First-principles data

cubic ScTi3N4 in Pm-3m by GGA-PBE → volume per atom 10.0 Å3/atom
WHf2VO8 in Pm, on the lattice of WTi2VO8 by HSE06 → net magnetic moment μ 0.17 Bohr magnetons per atom
orthorhombic Ta2WCN2 in Amm2, under uniaxial strain of +3% in the [010] direction by r²SCAN+rVV10 → volume per atom 11.5 Å3/atom
Li4NbZn3O8 in R-3m by SevenNet-l3i5 (machine-learned potential) → compression modulus 93 GPa
rhombohedral W2Co3Ag in R-3m by revTPSS → average DOS within approximately ±0.2 eV of the Fermi level 1.213 states/eV per atom, spin polarization near E_F -20.58 %, largest on-site spin moment 1.601 μ_B
orthorhombic ordered PbS0.5Se0.5 in Pmmn by GGA-PBE → ΔH_f -0.55 eV/atom
tetragonal PbHfO2S in P4/mmm by SevenNet-l3i5 (machine-learned potential) → volume per atom 17.6 Å3/atom
SnO in Cmce, started as Cmce by vdW-DF → theoretical bandgap energy 1.76 eV [observed: SnO (P4/nmm): band gap = 0.7 eV]
tetragonal zinc tin diarsenide in I-42d, same cell size and shape as ZnSnSb2 by PET-MAD-S 1.6 (machine-learned potential) (remark: without LO-TO splitting) → highest optical phonon frequency at Γ 179 cm^-1
orthorhombic ordered W0.25Mo0.75Se2 in Pmm2, under uniaxial strain of +2.25% in the [100] direction by rev-vdW-DF2 → energy difference ΔE with respect to the unstrained lattice 4.951 meV atom⁻¹, uniaxial tensile stress (negative in compression) 3.446 GPa
VWO5 in I4mm by r²SCAN → unit-cell edge length a 5.095 Å, c 8.927 Å, calculated density 4.512 g/cc, average nearest-neighbor distance 1.817 Å
SnSi2Ge3 in Cm, Cm order with 50% unlike pairs by LDA → volume per atom 22.6 Å3/atom
1T-platinum(IV) selenide in P-3m1, +2.4% (0001) biaxial strain, out-of-plane dimension fixed by PBE+D3(BJ) → average nearest-neighbor distance 2.553 Å, shortest Pt–neighbor distance in the first coordination shell 2.553 Å, distance from Pt to its farthest first-shell neighbor 2.553 Å
zinc-blende cadmium(II) sulfide in F-43m by GW (G0W0@PBE) → theoretical bandgap energy 1.92 eV [observed: band gap = 2.5 eV (cubic, direct)]
orthorhombic CuZnO2 in Pmma by r²SCAN+rVV10 → average DOS within approximately ±0.2 eV of the Fermi level 0.375 states/eV per atom
SnSiGe2 in R3m, -1% biaxial strain in the (0001) plane by GGA-PBE → average DOS within approximately ±0.2 eV of the Fermi level 0.061 states/eV per atom, energy difference ΔE with respect to the unstrained lattice 2.211 meV atom⁻¹, avg. in-plane stress (+ = tension) -1.323 GPa
β-moly disilicide by PET-OMat-S (machine-learned potential) (remark: without LO-TO splitting) → highest optical phonon frequency at Γ 411 cm^-1 [observed: MoSi2 (I4/mmm): highest zone-centre phonon = 440 cm⁻¹ (Raman scattering)]
trigonal GaAlSeS in P3m1, (0001) plane strained biaxially by +1.2% by HSE06@PBE → theoretical direct gap E_g,dir 2.215 eV
tetragonal Cr2FeRuN in P4/mmm, at 1.5 GPa by GGA-PBEsol → ΔV/V_0 -0.466 %
cubic Sr2PbSnO6 in Fm-3m by GGA-PBEsol → volume per atom 14.2 Å3/atom
gallium(III) nitride, +1.5% (0001) biaxial strain, out-of-plane dimension fixed by GGA-PBE → energy difference ΔE with respect to the unstrained lattice 6.412 meV atom⁻¹, avg. in-plane stress (+ = tension) 5.726 GPa
HfGeO4 in Cmmm, on the lattice of TiGeO4 by PBE+U → lowest optical phonon frequency at Γ (imaginary shown as negative) -46.57 cm^-1
Li2PbWO6 in P4/m, on the lattice of Li2GeWO6 by r²SCAN (remark: doubtful) → reciprocal of the direction-averaged inverse hole effective mass 1.226 m_0
rhombohedral PtRu3 in R-3m, same cell size and shape as PtNi3 by GGA-PBEsol → average DOS within approximately ±0.2 eV of the Fermi level 0.839 states/eV per atom, average electron speed at the Fermi level 6.172 10⁵ m/s
triclinic Mg2Zn2S3Se in P1, P1 chemical order, 67% hetero-pairs by PET-OMat-S (machine-learned potential) → total energy minus that of the Cm configuration in which 58% of pairs are unlike 11.58 meV atom⁻¹
tetragonal YSc2InN4 in I4/mmm, shear strain of +4.5% between the [110] and [001] directions by r²SCAN+rVV10 → energy difference ΔE with respect to the unstrained lattice 10.83 meV atom⁻¹, shear component of the stress tensor 6.125 GPa
Bi3SbTe6, two-dimensional crystal by LDA → ionization potential 5.25 eV
monoclinic Hf2ZrTiO8 in Cm, (010) plane strained biaxially by -1% by GGA-PBE → m_e* 1.00 m_0
WMo3O12 in Pm by r²SCAN+rVV10 → lowest optical phonon frequency at Γ (imaginary shown as negative) 47.08 cm^-1
tetragonal CuGaF2Cl2 in P4mm, same cell size and shape as CuAlF2Cl2 by LDA → theoretical bandgap energy 0.00 eV
orthorhombic Y2Re4SiGeC2 in Amm2, (001) plane strained biaxially by -3.6% by GGA-PBEsol → energy difference ΔE with respect to the unstrained lattice 43.80 meV atom⁻¹, avg. in-plane stress (+ = tension) -12.30 GPa
monoclinic Ag3Cu3AlSn in Pm by MACE-MPA-0 (machine-learned potential) → compression modulus 90 GPa